PET-MAD-S 1.6+D3(BJ) (machine-learned potential) predicts that Y₂TaNbO₈ [C222] (+1.2% uniaxial strain parallel to [001]) has an atomic volume of 15 A^3/atom.

DFT (PBE) gives In₂GaAlAs₄ [Pmm2] an atomic volume of 26 A^3/atom.

GW (G0W0 from PBE) gives Sc₃InN₄ [Pmmm] a computed band-gap energy of 1.5 eV.

optB88-vdW gives InTaAs₂Cl₂ [Pm] (+1.6% equibiaxial strain in (001), other strain components zero) a computed band-gap energy of 0.0 eV.

DFT (PBEsol) predicts that a sheet of As (+1% biaxial strain in its plane) has a total energy per atom referenced to zero strain of 1.945 meV atom⁻¹ and a mean in-plane 2D stress (positive = tensile) of 0.784 N/m.

RPBE+D4 predicts that 2H-AlN (strained +2.4% in shear between [0001] and [1-100]) has a softest optical mode frequency at q = 0 (negative if unstable) of 233.3 cm-1 and an average ε_∞ of 4.472. When unstrained AlN (P63mc) is measured, the electronic permittivity is 4.6.

DFT (PBE) predicts that Pb₂HfTiO₆ [P4mm] (input geometry with Cm symmetry) has a total (electronic + ionic) dielectric constant of 107.

DFT (PBEsol) predicts that a 2D slab of HfSeTe has a density of states within about 0.2 eV of the Fermi energy of 0.244 states/eV per atom.

DFT (PBE) gives Ni3B [R-3c] a density of 7.649 g cm⁻³, a nearest-neighbor distance averaged over all atoms of 1.930 angstrom, an a of 4.597 angstrom, a cell parameter along the c axis of 13.30 angstrom and an average nearest-neighbor distance at the 6-coordinate B site of 1.930 angstrom. As measured, Ni3B (Pnma) has a density of 8.19 g/cm³ (X-ray).

CHGNet 0.3.0 (machine-learned potential) predicts that chalcopyrite CuGaSe₂ [I-42d] (+3% uniaxial strain parallel to [110]) has an atomic volume of 23 A^3/atom. Experimentally, unstrained CuGaSe2 (I-42d) has a volume of 21.76 Å³/atom (293 K, diffraction).

SCAN gives TiMo₃Se₄Te₄ [P3m1] (+2% equibiaxial strain in (0001), other strain components zero) a computed band-gap energy of 0.0 eV.

vdW-DF-cx predicts that ZrPt₃Si₃Ge [Pm] (+2% equibiaxial strain in (001)) has a density of states within about 0.2 eV of the Fermi energy of 0.386 states/eV per atom.